Simulation summary

When AlNbO4 (P21212) (+1% biaxial strain in the (100) plane, other dimensions held) is calculated with DSH, the calculated electronic band gap is 4.5 eV.

When C8H18N2Te4 (C2/m) is calculated with r2SCAN+D3(BJ), the harmonic mean of the directional hole effective masses is 1.101 m_e.

When LaYSi2O7 (C2) (C2 ordering, 100% unlike pairs) is calculated with HSE06, the calculated electronic band gap is 6.5 eV.

We ran rVV10 on CB4Cl6O (R3m) (under 1 GPa pressure) (remark: doubtful) and found that its harmonic mean of the directional hole effective masses is 5.352 m_e.

When W3S2Se4 (P3m1) (+1.5% [11-20] uniaxial strain) is calculated with LDA, the calculated electronic band gap is 0.6 eV.

We ran MVS on Hf4VS8Te2 (P3m1) and found that its DOS near E_F (about ±0.4 eV) is 0.257 states/eV per atom, its spin polarisation in the vicinity of the Fermi level is 49.65 % and its maximum site-projected spin moment is 1.546 Bohr magnetons.

When Fe2Mn (C2/m) (-1.5% uniaxial strain along [010]) is calculated with HSE03, the total magnetic moment per atom is 0.0 μB/atom.

When unstrained InN (P63mc) is measured, the volume is 15.39 Å³/atom (diffraction). We ran TM on indium nitride (P4_2/mnm) (-1.5% (001) biaxial strain) and found that its cell volume per atom is 16 Å3/atom.